DFT results

Compound; Space group; System; Method; Remark; Result; observed
CF2 on NH-terminated TiN(111), with 1 ML NH in the next-layer N sites; -; coverage 1.08 per nm², reacted: CHF2 (with H from the surface, on N); r2SCAN+rVV10; "not checked against measurements; an idealized termination; other products may be lower"; energy of reactive adsorption from the gas phase, negative for exothermic adsorption -3.36 eV; -
Yb_Li at the 180° (11-20) DW in R3c-LiNbO3; -; Y wall, defect charge +2 e, site (0.25, 0.25, 0.25) of the paraelectric rhombohedral parent cell, A_wall = 82 Å² per defect; LDA on r2SCAN+rVV10 geometries; not checked against measurements; activation energy for motion of an equal area of pristine domain wall 0.141 eV; -
reaction Ru(cymene)(chd)* + O* → Ru(cyclo[C(CH(CH2)(CH3))CHCHC(CH3)CHCH])(chd)* + OH* on Ru(10-15); -; chd: 1,3-cyclohexadiene, cymene: p-cymene; rev-vdW-DF2; "close to its periodic image, so may depend on the cell's size; the barrier may be far too high, as the path may not begin at the reactant's lowest pose"; "d_TS(C-H), breaking bond 1.39 Å; length of the forming H-O bond in the transition state 1.24 Å; absolute value of the transition-state imaginary frequency, frozen slab 1491 cm⁻¹; Bader charge on the adsorbate in the transition state (net) -1.35 e; ZPE correction to E_a,fwd -0.21 eV"; -
orthorhombic RhSi (rhodium silicide); Pnma; off-center H on Si's site; r2SCAN; not checked against measurements; "relative formation energy of H (most stable site = 0) under extreme Rh-rich conditions, at which a native defect forms at no energy cost 0.00 eV; relative formation energy of H (most stable site = 0) under extreme Si-rich conditions, at which a native defect forms at no energy cost 2.50 eV; defect formation energy relative to the lowest-energy H site, with chemical potentials halfway between their extremes 0.95 eV"; -
unsupported MgO(110) film (NaCl structure, Fm-3m, 7 cation layers); -; bare surfaces; one-shot HSE06 on r2SCAN+rVV10 orbitals and geometries; "this method missed its lab check; the k-mesh can miss a band edge"; IP (bulk VBM, average of both sides) 6.68 eV; -
a regular Hf-O bond near the interface of monoclinic HfO2(001) on amorphous SiO2; -; 0.3 Å into the monoclinic HfO2 from interface 1, total charge 0, reaction: Hf-O + HF → Hf-F + H-O; RPBE; "one path at one site in one model; the bonds that change differ from those named; not checked against measurements"; "forward reaction barrier 0.29 eV; reverse activation energy 0.26 eV; reaction energy (negative = exothermic) 0.04 eV"; -
polar orthorhombic (Pca21) Hf0.5Zr0.5O2 with Si on 6.25% of the cation sites; -; lattice-matched to the polar phase's (001) plane under -1% biaxial strain, own minimum-energy orientation, cation disorder from a single Hf15Zr15Si2O64 SQS; r2SCAN+rVV10; "not checked against measurements; the monoclinic phase is strongly distorted"; total energy referenced to the monoclinic film 20.7 meV per formula unit; -
clean (0001) surface of β-Si3N4; -; "Cl atom (bonded to Hf, and to Si of the surface; one of 3 alike) of intact adsorbed HfCl4, coverage 0.67 × 10¹⁴ cm⁻²"; HSE06 ΔSCF on r2SCAN+rVV10 geometries; "its lab check passed, but had no case like this; the surface is metastable, as it has a lower form; partly dissociated, with a bond stretched by over 18%"; Cl 2p3/2 binding energy (referenced to the vacuum level of the adsorbate-free surface, calibrated to one measured line) 205.32 eV; -
protonolysis reaction MoCl5(g) + CH3OH(g) → Mo(CH3O)Cl4(g) + HCl(g); -; -; ωB97X-D3(BJ); -; "doublet TS entropy relative to isolated reactants (T = 298 K, p = 1 bar) -169.2 J/(mol K); ΔZPVE from the separated reactants to the doublet TS -8.9 kJ/mol"; -
16-formula-unit anatase TiO2 cell containing 2 La_Ti and 1 oxygen vacancy (V_O); -; relaxed to zero stress, lowest-energy configuration sampled, SG P1; r2SCAN+rVV10; "not checked against measurements; the anatase cell is partly reconstructed"; "average distance from Ti to its bonded neighbors 1.938 Å; CN_eff(Ti) 5.6; average distance from La to its bonded neighbors 2.368 Å; CN_eff(La) 5.7"; -
gaseous TiOF; -; name: fluorooxotitanium; ωB97X-D3(BJ); -; "net Hirshfeld charge on the Ti atom 0.83 e; net Hirshfeld charge on the O atom -0.48 e; net Hirshfeld charge on the F atom -0.35 e; Hirshfeld ρ_s(Ti) 1.03; Hirshfeld ρ_s(O) -0.04; Hirshfeld ρ_s(F) 0.01"; -
monoclinic InGaZnO4 (indium gallium zinc oxide); P2/m; substitutional vanadium on the gallium site, cation-ordered structure, lowest-energy configuration for each charge state; r2SCAN; not checked against measurements; "(2+/1+) charge transition level above the VBM 1.08 eV; linear pressure coefficient of ε(+2/+1) − E_VBM -21 meV/GPa; pressure coefficient of the energy separation from the (+2/+1) level up to the CBM 40 meV/GPa"; -
*CHNH2 → *CHNH + *H on CoSi2(111) (Si-terminated); -; -; r2SCAN+rVV10//rev-vdW-DF2; the same calculation in rev-vdW-DF2 missed its lab check; activation energy from the adsorbed reactant 1.04 eV; -
amorphous oxide of Ga and Zn in the atomic ratio 1:5; -; "O atom (neighbours Zn at 1.96 Å (which has 3 O), Zn at 2.01 Å (3 O), Zn at 2.03 Å (4 O), Zn at 2.20 Å (4 O); 2.89 Å from the defect) at an O vacancy (charge +1; the missing O was bonded to 4 Zn; nearest metals Zn at 1.6 Å, Zn at 2.1 Å, Zn at 2.7 Å, Zn at 2.7 Å and Ga at 3.2 Å)"; HSE06 on r2SCAN geometries; "not checked against measurements; a learned potential made the glass; this form is never the stable one in HSE06"; "contact hyperfine parameter for O-17 -71.8 MHz; principal ¹⁷O hyperfine coupling constant of smallest magnitude -61.0 MHz; ¹⁷O hyperfine coupling A_yy (intermediate-magnitude principal value) -61.8 MHz; principal ¹⁷O hyperfine coupling constant of largest magnitude -92.5 MHz"; -
thermal ALD of MoSi2 on the Si-terminated (112) face of MoSi2 in its tetragonal structure (Mo(C6H6)2 pulse, then SiH4 pulse, then H2 pulse); -; doses: 10 Pa for 2 s then 100 Pa for 10 s then 100 Pa for 10 s, with 5 s purges; a mean-field microkinetic model on rev-vdW-DF2 (worse than guessing on published processes); "this model missed its lab check; the model has no sink for the precursor's carbon, so any that stays limits growth; saturation is unsure, as dense layers rebuild the surface; no growth of MoSi2, with solid SiC favoured; that may be false, as this functional puts deposition too far uphill; the lack of growth may be false, as a ligand can't leave in the model"; "net Mo growth per cycle at 100 °C 0.00 atoms/nm²; net Si growth per cycle at 100 °C 0.00 atoms/nm²"; -
NbSi2; P6222; randomly placed interstitial O atoms, 12.2 per 100 lattice sites; r2SCAN on PBEsol geometries; -; "approx. Nb share of PDOS(E_F) 81 %; approx. Si share of PDOS(E_F) 15 %; approx. O share of PDOS(E_F) 4 %"; -
reaction InF2I(g) + e⁻ → InF2⁺(g) + I(g) + 2e⁻; -; -; PBE0-D3(BJ)//ωB97X-D3(BJ); not checked against measurements; thermochemical onset at 0 K 11.61 eV; -
GaN (gallium nitride); -; rhodium interstitial, total magnetic moment 2 μB for q = +1 and 1 μB for q = 0; HISS; "one vibration describes it poorly; such values missed their lab check"; "Huang–Rhys factor on the q = +1 potential energy surface, starting from the q = 0 structure 40; ħω_eff, charge state q = +1, along the +1/0 configuration coordinate 23 meV; Huang–Rhys factor on the q = 0 potential energy surface, starting from the q = +1 structure 88; ħω_eff, charge state q = 0, along the +1/0 configuration coordinate 20 meV; PL band width W(0 K) for hole capture by the 0 state 0.31 eV"; -
second reaction intermediate of Si-O bond breaking in the wet etching of SiO2 by aqueous OH⁻ (cluster model SiF3-OSi(OSiH3)3); -; "3 further explicit waters, etchant at 1 mol/L, associative path; at this point: adduct"; ωB97M-V/SMD//B3LYP-D4; -; "Wiberg bond index of the Si–O bond to the leaving group 0.56; IAO-derived charge of the silicon center 1.94 e; q_IAO(leaving O) -1.03 e"; -
La/Al co-doped SrTiO3 perovskite (1 La replacing Sr and 1 Al replacing Ti per 4 f.u.); -; lowest arrangement found, (111) film at -2% biaxial strain, space group P1, pseudocubic axes a ≤ b ≤ c, single domain at 0 K and fixed strain; LDA; "the same calculation in r2SCAN+rVV10 missed its lab check; for one orientation of the dopants; the cell is polar, so this may be a frozen ferroelectric's response; omits the quantum motion that keeps real SrTiO3 non-polar"; "isotropic average of the static dielectric tensor 60.5; through-thickness static relative permittivity 63.8; static dielectric tensor component ε_aa 55.7; b-axis static k value 83.1; static relative permittivity along the c axis 42.8"; -
HfIrGe; Pnma; axes b < a < c; r2SCAN; -; "a-axis lattice constant 6.511 Å; b 4.022 Å; lattice parameter c 7.530 Å"; a = 6.49, b = 4.014, c = 7.52 Å (polycrystal, 295 K, powder XRD, on the paper's own axes)
second Si–N cleavage intermediate of Si(OH)3-NH2 (SiN_x cluster model) in water with NH2O⁻ as the attacking species; -; "3 further explicit waters, etchant at 1 mol/L, associative path; at this point: adduct"; ωB97M-V/SMD//B3LYP-D4; -; "Wiberg bond index of the Si–N bond to the leaving group 0.40; IAO-derived charge of the silicon center 1.85 e; q_IAO(leaving N) -0.77 e"; -
amorphous InGaZnO_x (In/Ga/Zn molar ratio 2/2/1); -; O atom (bonded to 2 In, 1 Ga and 1 Zn at 1.87 to 2.37 Å), pristine, quenched model 8; HSE06 on r2SCAN geometries; "such values missed their lab check; a learned potential made the glass"; ¹⁷O NMR quadrupolar coupling parameter C_Q 1.47 MHz; -
gas-phase dissociative ionization e⁻ + AlMe(OMe) → AlMe⁺ + OCH3 + 2 e⁻; -; -; CCSD(T)//ωB97X-D3(BJ); not checked against measurements; thermochemical onset at 0 K 11.23 eV; -